{"formula": "Fe₃Na₅O₈", "sg": "P2/m, no. 10", "xc": "r²SCAN+U", "remark": "the magnetic order is undecided", "magnetic moment [μB/atom]": 0.00}
{"formula": "SnO₂", "sg": "P3̄m1, no. 164", "xc": "r²SCAN+rVV10", "density [g/cm³]": 6.34, "energy above competing phases [meV/atom]": 241, "cohesive energy [eV/atom]": 4.77, "measured": "SnO2 (P42/mnm): cohesive energy 4.76 eV per atom (heats of formation); SnO2 (cassiterite, P42/mnm): density 7 g/cm³ (synthetic)"}
{"formula": "Ra2HgWO6", "sg": "Fm-3m", "xc": "r²SCANh", "magnetic moment [μB/atom]": 0.00}
{"formula": "Sb6O13", "sg": "Cm", "case": "no spin", "xc": "r²SCAN", "formation energy [eV/atom]": -1.44, "measured": "Sb6O13 (Fd-3m): formation enthalpy -2805.8 kJ/mol (298 K)"}
{"formula": "AlRbCs₂Br₆", "sg": "Fm3̄m, no. 225", "xc": "DD-RSH-CAM with spin-orbit coupling", "calculated band gap [eV]": 6.47}
{"formula": "SrAg₂SiS₄", "sg": "I222, no. 23", "xc": "r²SCAN+rVV10", "volume [Å³/atom]": 21.6}
{"formula": "K3AuPb4", "sg": "Pmmn", "xc": "r²SCAN+rVV10", "calculated band gap [eV]": 0.31}
{"formula": "Mg₃LiS₂Br₃", "sg": "P3m1, no. 156", "case": "treated as non-magnetic", "xc": "r²SCAN+rVV10", "formation energy [eV/atom]": -1.63}
{"formula": "NiLiAs", "sg": "P6₃/mmc, no. 194", "xc": "PBE", "density [g/cm³]": 5.36, "energy above competing phases [meV/atom]": 47, "cohesive energy [eV/atom]": 3.58, "states at Fermi level [per eV per atom]": 0.43}
{"formula": "PbFCl-type GdOCl", "xc": "PBE", "magnetic moment [μB/atom]": 0.00}
{"formula": "AlSrSi₂", "sg": "P3̄m1, no. 164", "xc": "r²SCAN", "density [g/cm³]": 3.09, "energy above competing phases [meV/atom]": 14, "cohesive energy [eV/atom]": 4.05, "states at Fermi level [per eV per atom]": 0.16}
{"formula": "Sc₂MgSiO₆", "sg": "P2₁/c, no. 14", "xc": "r²SCAN", "formation energy [eV/atom]": -3.38}
{"formula": "CrFe₂F₆", "sg": "P2, no. 3", "xc": "r²SCAN+U", "magnetic moment [μB/atom]": 0.00}
{"formula": "CrO₃", "sg": "Ama2, no. 40", "xc": "r²SCAN+U", "volume [Å³/atom]": 14.7, "measured": "volume 14.71 Å³/atom (diffraction)"}
{"formula": "VNiP", "sg": "Pnma", "xc": "r²SCAN", "density [g/cm³]": 6.79}
{"formula": "PbMn2O3", "sg": "C2/c", "case": "double counting: following, kelvin: 600", "xc": "PBEsol+DMFT at 600 K", "magnetic ions' share of the states at the poorer edge of the gap by DMFT, taken as 0 if there is no gap or a wide band sets it [%]": 5, "mean lasting moment of the Mn atoms by DMFT [μB]": 4.8}
{"formula": "FeLi₂O₃", "sg": "C2/c, no. 15", "xc": "r²SCAN+U", "density [g/cm³]": 3.92, "energy above competing phases [meV/atom]": 8}
{"formula": "Zr2FeAl3", "sg": "Pmna", "case": "transition: Néel", "xc": "PBE force theorem, Monte Carlo", "Néel temperature by the force theorem [K]": 179}
{"formula": "Ni₄MnCaAs₄", "sg": "I4̄m2, no. 119", "xc": "r²SCAN+rVV10", "density [g/cm³]": 6.31, "energy above competing phases [meV/atom]": 128, "cohesive energy [eV/atom]": 4.19, "states at Fermi level [per eV per atom]": 0.59}
{"formula": "RhMnCs₂H₆", "sg": "C2/m, no. 12", "xc": "r²SCAN", "formation energy [eV/atom]": -0.27}
{"formula": "RuPdF₇", "sg": "Cccm, no. 66", "xc": "r²SCAN+rVV10", "largest atomic moment [μB]": 1.54, "magnetisation [T]": 0.00, "lead of parallel spins over the best other order [meV per magnetic atom]": -96}
{"formula": "NiIr3Si2", "sg": "P-3m1", "xc": "r²SCAN", "magnetic moment [μB/atom]": 0.09}
{"formula": "SnAc₃NaS₇", "sg": "P6₃, no. 173", "xc": "r²SCANh", "formation energy [eV/atom]": -1.98}
{"formula": "Na2NiPdF6", "sg": "P21/c", "xc": "PBE", "formation energy [eV/atom]": -1.96}
{"formula": "V₂CuO₆", "sg": "P1̄, no. 2", "xc": "r²SCAN", "density [g/cm³]": 3.93, "energy above competing phases [meV/atom]": -10, "cohesive energy [eV/atom]": 5.49}
{"formula": "Ca2AuSb", "sg": "Fm-3m", "xc": "r²SCAN+rVV10", "density [g/cm³]": 6.42, "energy above competing phases [meV/atom]": 27, "cohesive energy [eV/atom]": 3.77}
{"formula": "Mn2Zr5N8", "sg": "I4/mmm", "xc": "r²SCAN", "volume [Å³/atom]": 12.2}
{"formula": "BiAu₂Cs₅", "sg": "C2/m, no. 12", "xc": "PBE", "calculated band gap [eV]": 0.42}
{"formula": "Cs₂Se", "sg": "Fm3̄m, no. 225", "xc": "r²SCAN", "volume [Å³/atom]": 50.2}
{"formula": "CuLiO", "sg": "I4/mmm, no. 139", "xc": "r²SCAN+rVV10", "formation energy [eV/atom]": -1.31, "measured": "formation enthalpy -391.1 kJ/mol (powder, 298 K, HCl solution calorimetry at room temperature)"}
{"formula": "MnEuSbF", "sg": "P4/nmm, no. 129", "xc": "r²SCAN+U, with Eu²⁺ and U = 5 eV", "position of the lowest empty 4f level by r2SCAN+U [eV]": 9.6, "position of the highest filled 4f level by r2SCAN+U [eV]": -1.2}
{"formula": "OsGd₂Ge", "sg": "Amm2, no. 38", "xc": "r²SCAN", "volume [Å³/atom]": 22.9}